DFT results

At the r²SCAN level, Hf3SiO8 (Cm) shows a static dielectric constant κ of 18.6.
At the r2SCAN+rVV10 level, sodium magnesium orthophosphate (P21/c) shows a static dielectric constant κ of 4.6.
At the r²SCAN level, Sr2BiNbO6 (R3) shows a static dielectric constant κ of 32.7.
According to r2SCAN+rVV10, TeO2 (P21) has a static dielectric constant κ of 16.0. Experimentally, TeO2 (P41212) has a static permittivity of 23.44 (single crystal).
At the r²SCAN level, potassium tetrafluoropalladate(II) (C2/m) shows a static dielectric constant κ of 4.8.
At the r²SCAN level, Cu2HfTe3 (C2/m) shows a static dielectric constant κ of 18.4.
At the r2SCAN+rVV10 level, BeBrCl (Cmmm) shows a static dielectric constant κ of 4.0.
At the r2SCAN+rVV10 level, NaCaF3 (R3c) shows a static dielectric constant κ of 5.3.
According to r²SCAN, Li3Sn3AsP2 (P31m) has a static dielectric constant κ of 20.0.
According to r2SCAN+rVV10, Zn4B6O13 (I-43m) has a static dielectric constant κ of 7.3. When it is measured, the static permittivity is 7.24 (on a single crystal).
According to r²SCAN, LaN (Cmcm) has a static dielectric constant κ of 69.4.
According to r²SCAN, CdBeSi2O6 (C222) has a static dielectric constant κ of 6.4.